Calculated properties

When a Ga atom occupying a B lattice site in B27-TiB (x_Ga = 25%) is calculated with r²SCAN, the cell parameter a is 6.404 angstrom, the b is 3.152 angstrom, the cell parameter along the c axis is 4.740 angstrom, the ⟨d⟩ from the doped site to its 2 NNs is 2.133 angstrom and the atomic volume change ΔΩ/Ω0 is 12.93 %. We ran r²SCAN on an In atom occupying a Ge lattice site in GeSe₂ (space group I-42d, #122) (1 out of 16) and found that its cell parameter a is 5.918 angstrom, its cell parameter along the c axis is 9.653 angstrom, its ⟨d⟩ from the doped site to its 4 NNs is 2.589 angstrom and its atomic volume change ΔΩ/Ω0 is -0.121 %. When Al₆PtNi₃Ru₂ (space group P4/mmm, #123) is calculated with r²SCAN, the cell parameter a is 3.008 angstrom and the cell parameter along the c axis is 16.93 angstrom. We ran r²SCAN on Co₂CaSi₂N (space group I4/mmm, #139) and found that its cell parameter a is 3.710 angstrom, its cell parameter along the c axis is 11.77 angstrom, its density ρ is 4.679 g/cm^3, its ⟨dNN⟩ is 2.040 angstrom and its minimum nearest-neighbour distance is 1.727 angstrom. When Sc₂Ca₂Sb₂P (space group I4/mmm, #139) is calculated with r²SCAN, the cell parameter a is 4.878 angstrom and the cell parameter along the c axis is 16.07 angstrom. We ran r²SCAN on a Pb atom occupying a Ga lattice site in GaNi₂Co₅ (space group Amm2, #38) (1 out of 4) and found that its cell parameter a is 4.097 angstrom, its b is 4.971 angstrom, its cell parameter along the c axis is 8.873 angstrom, its ⟨d⟩ from the doped site to its 12 NNs is 2.609 angstrom and its atomic volume change ΔΩ/Ω0 is 2.880 %. When a Mg atom occupying a Tl lattice site (site 1 of 2) in Tl₃FrI₄ (space group Cmmm, #65) (1 out of 12) is calculated with r²SCAN (remark: doubtful: the k-mesh, or the interpolation on it, may be too coarse), the cell parameter a is 10.29 angstrom and the cell parameter along the c axis is 5.051 angstrom. We ran r²SCAN on Bi substituting for Ca in BaCaGe (space group Pnma) (1 in 8) and found that its cell parameter a is 8.468 angstrom, its b is 5.000 angstrom, its cell parameter along the c axis is 9.497 angstrom, its ⟨d⟩ from the doped site to its 4 NNs is 3.148 angstrom and its atomic volume change ΔΩ/Ω0 is 0.472 %. We ran GGA-PBEsol on ordered Sn₀.₂Ge₀.₆Si₀.₂ (space group P1, #1) and found that its cell parameter a is 4.097 angstrom, its b is 4.097 angstrom and its cell parameter along the c axis is 16.95 angstrom. We ran r²SCAN on an In atom occupying a Si lattice site (next to 1 Si, 5 Ti and 3 Zr) in Ti₃Zr₂Si₄ (space group P2₁/c, #14) (1 out of 16) and found that its cell parameter a is 6.847 angstrom, its b is 6.874 angstrom, its cell parameter along the c axis is 6.680 angstrom, its ⟨d⟩ from the doped site to its 9 NNs is 2.765 angstrom and its atomic volume change ΔΩ/Ω0 is 1.757 %. When In₂CoTe₄ (space group C2, #5) is calculated with GGA-PBEsol, the cell parameter a is 8.518 angstrom, the b is 12.08 angstrom, the density ρ is 6.059 g/cm^3, the ⟨dNN⟩ is 2.591 angstrom and the mean nearest-neighbour (NN) distance of cobalt for a coordination number of 4 is 2.496 angstrom. When TaTe₄ (space group P4/mcc, #124) is calculated with r²SCAN, the cell parameter a is 6.618 angstrom, the cell parameter along the c axis is 6.918 angstrom, the density ρ is 7.578 g/cm^3, the ⟨dNN⟩ is 2.892 angstrom and the mean nearest-neighbour (NN) distance of tantalum for a coordination number of 8 is 2.892 angstrom. Experimentally, it has a = 6.51, c = 6.81 Å (powder X-ray diffraction).